Simulation summary

## intermetallic La2Mn17 (R-3m, rhombohedral)
DFT (PBEsol) results
remark: doubtful
ρ: 8.202 g/cm^3
average nearest-neighbor distance: 2.400 Å
unit cell dimension a: 8.610 Å
lattice parameter c: 11.46 Å
mean radius of the first coordination shell around the manganese site: 2.501 Å

## L12 ScGa3
DFT (PBEsol) results
ρ: 6.358 g/cm^3
average nearest-neighbor distance: 2.863 Å
unit cell dimension a: 4.049 Å
average nearest-neighbor distance at the 12-coordinate Sc site: 2.863 Å
observed: a = 4.092 Å (cubic AuCu3-type, powder X-ray diffraction)